Computed values

Calculations on tetragonal SrNiMnGe2 (I-4m2, no. 119) (ε_biax = -0.5% in the (110) plane) with GAM (remark: doubtful) yield a strain energy Es of 0.569 meV atom⁻¹ and an average of the two in-plane principal stresses (tension taken as positive) of -0.615 GPa.

Calculations on MgHgSe2 (P1) with HSE06 yield a unit-cell edge length a of 4.307 Å, a lattice constant b of 7.380 Å, a unit-cell edge length c of 7.436 Å, a crystal density of 5.711 g/cm^3 and a mean nearest-neighbour distance of 2.599 Å.

Calculations on C16H6N4O4 (P21) with rVV10 yield a volume per atom of 10.6 Å³ per atom. Measurements on C16H6N4O4 (P21) find a volume of 10.83 Å³/atom (100 K, diffraction).

Calculations on Pb5Zn2Se3Te4 (Imm2) with r²SCAN yield a volume per atom of 30.1 Å³ per atom.